DFT results

Task: estimate the LDA result for a two-dimensional crystal of graphite (C) (P63/mmc, hexagonal) (layer count 2) (remark: doubtful).
Answer: work function 4.5 eV
Measurements on C (graphene, P63/mmc) find a work function of 4.6 eV (monolayer).